According to DFT-LDA, the (11-20) Al1 Cr1 F6 surface (#148) (t_film = 9.9 Å) has a theoretical bandgap energy of 0.71 eV.

At the r2SCAN+SOC level, V_Ta (q = 0) (4-fold site) in Ga1 Si2 Ta5 (#140) (32-atom simulation cell) shows a density of states within about 0.4 eV of the Fermi energy of 0.348 states/eV per atom.

According to GGA-PBEsol, Lu substituting for Sn in L12 Ni3Sn (Pm-3m) (1 in 8) has a density of states within about 0.4 eV of the Fermi energy of 0.886 states/eV per atom.

At the r2SCAN meta-GGA level, Cu4Zr2TeS5 (Cm) shows a crystallographic density Dx of 4.994 g/cm³, an average nearest-neighbor distance ⟨dNN⟩ of 2.321 Å, a lattice parameter along the a axis of 18.99 Å, a b-axis lattice constant of 3.824 Å, a lattice constant c of 6.705 Å and a conventional unit cell angle β of 98.35 °.

According to r2SCAN meta-GGA, the (11-20) surface of RaRhF6 (R-3m) (3.8 Å film) (remark: doubtful: the reference from which the result counts may be unsound) has a surface energy per unit area of 0.26 J m⁻².

According to HSE06 hybrid DFT, a neutral Al-on-Ba antisite in BaAlBO3F2 (P63/m) (48-atom cell) has a theoretical maximum gap around the Fermi energy of 3.241 eV, a theoretical energy gap between occupied and unoccupied states of 2.787 eV, a total spin magnetic moment of the cell of 1 μB and a maximum atom-resolved spin moment of 0.160 μB. In the lab, undoped BaAlBO3F2 (P-62c) shows an optical gap of 7.52 eV (UV absorption edge).

According to GGA-PBEsol, As1 Ba2 H1 (#129) has a conduction-band effective mass of 0.22 mₑ.

At the GGA-PBEsol level, ordered Mg0.5Hg0.25Zn0.25S (#160) shows an elastic stiffness constant C13 of 43.76 GPa, an elastic stiffness constant C33 of 107.1 GPa, an elastic stiffness constant C44 of 16.34 GPa and a Poisson's ratio νH in the Hill approximation of 0.358.

At the HSE06 hybrid DFT level, the (110) Pb1 Se2 Sr1 surface (#123) (t_film = 18.4 Å) shows a theoretical bandgap energy of 1.66 eV.

At the r2SCAN meta-GGA level, a free-standing 2D crystal of Br6 Li2 Pd1 (#162) (1 layer thick) shows an electron affinity χ of 5.82 eV.

According to BLYP, Sn_Bi in Au1 Bi1 In1 (#12) (1 out of 8) has a density of states within about 0.4 eV of the Fermi energy of 0.390 states/eV per atom.

According to PET-OMat-S (machine-learned potential), Fe_Mo in ordered V3W0.5Mo0.5 (#38) (1 out of 4) has a ΔE_sub of -0.24 eV.

At the optB88-vdW level, the (11-20) Mg4 Pt1 Si2 surface (#166) (t_film = 8.8 Å) shows an E_vac − EF of 3.70 eV.

At the r2SCAN meta-GGA level, F_O (next to 3 Ir) in Ir3 Mo1 O8 (#148) (1 out of 16) shows a lattice parameter along the a axis of 6.989 Å, a lattice constant c of 8.517 Å, an avg. dopant–NN distance (3 neighbors) of 2.089 Å and a change in average atomic volume of 0.996 %.

At the WC level, the (010) Au1 I3 Na1 surface (#12) (t_film = 8.1 Å) shows a theoretical minimum direct band gap of 0.918 eV.

At the r2SCAN meta-GGA level, Na_Li in Li1 Nb1 O2 (#194) (with 25% sodium) shows a lattice parameter along the a axis of 2.916 Å, a lattice constant c of 10.69 Å, an avg. dopant–NN distance (6 neighbors) of 2.307 Å and a change in average atomic volume of 3.551 %.

At the SCAN+rVV10 level, Pb_Sb in Bi2 S3 Sb2 (#166) (1 out of 8) shows a ΔE_sub of 0.47 eV.

According to HSE06 hybrid DFT, the (100) Cu1 Pd4 Sn1 surface (#12) (t_film = 9.0 Å) has an E_vac − EF of 4.75 eV.

According to TM, Te_Hg (q = 0) in Cs1 Hg1 Rb1 Te1 (#216) (32-atom simulation cell) (remark: doubtful: the moment doesn't fit the electron count, so bands are partly filled on this k-mesh) has a total spin magnetic moment of the cell of 0.993 μB and a maximum atom-resolved spin moment of 0.264 μB.

At the PET-OMat-S (machine-learned potential) level, the (11-20) Co1 Fe2 Ni4 surface (#160) (t_film = 4.9 Å) shows a surface energy per unit area of 2.38 J m⁻².

At the r2SCAN+SOC level, the (010) surface of SrInClBr2 (P21/m) (14.1 Å film) shows a surface energy per unit area of 0.21 J m⁻².

At the HSE06 hybrid DFT level, a neutral Ni vacancy (site 1 of 3) in WNi7 (P-6m2) (24-atom cell, W-rich) (remark: doubtful: it includes the strain energy of another functional's geometry) shows a formation enthalpy of 1.20 eV.

At the HISS level, the (110) Ir1 Ni3 surface (#123) (t_film = 9.2 Å) (remark: doubtful: the cells may be in different spin or electronic states, so their differences needn't come from the stated change) shows a net magnetic moment μ of 1.03 μ_B/atom.

According to GGA-PBEsol, the (010) Ga2 S3 surface (#8) (t_film = 7.3 Å) (remark: doubtful: the cells may differ in a second way, such as a distortion that only some of them made, so their differences needn't come from the stated change) has a valence band maximum below the vacuum level of 6.31 eV.

At the r2SCAN+D3(BJ) level, B_Si in Ge5 Si1 (#10) (1 out of 8) shows a theoretical maximum gap around the Fermi energy of 0.565 eV and a theoretical energy gap between occupied and unoccupied states of 0.000 eV.

At the r2SCAN meta-GGA level, Ag2 Al1 F5 (#71) shows a conduction-band effective mass of 0.57 mₑ.

At the r2SCAN meta-GGA level, Pt_Sb in Sb2 Se2 Te1 (#166) (1 out of 26) (remark: doubtful: it includes the strain energy of another functional's geometry) shows a ΔE_sub of 0.48 eV.

At the r2SCAN+rVV10 level, Ga_Pt in Hf1 Pt1 Rh1 Zn1 (#119) (1 out of 8) shows a ΔE_sub of 2.08 eV.

According to GGA-PBEsol, Ga substituting for Au (8-fold site) in Y3MnAu5 (R-3) (1 in 20) has a density of states within about 0.4 eV of the Fermi energy of 0.612 states/eV per atom, a near-EF spin polarization of -10.61 %, a total spin magnetic moment of the cell of 15.74 μB and a maximum atom-resolved spin moment of 3.919 μB.

According to HSE06 hybrid DFT, the (010) Ge1 In1 Te3 surface (#11) (t_film = 4.2 Å) has an E_vac − EF of 5.46 eV.

At the mBEEF level, the (11-20) Cu2 Nb1 surface (#191) (t_film = 8.5 Å) shows a density of states within about 0.2 eV of the Fermi energy of 0.821 states/eV per atom.

According to PET-MAD-S 1.6 (machine-learned potential), Ir2 Sn2 Zn1 (#164) has a lowest zone-centre optic mode frequency (negative when imaginary) of 76.33 cm⁻¹.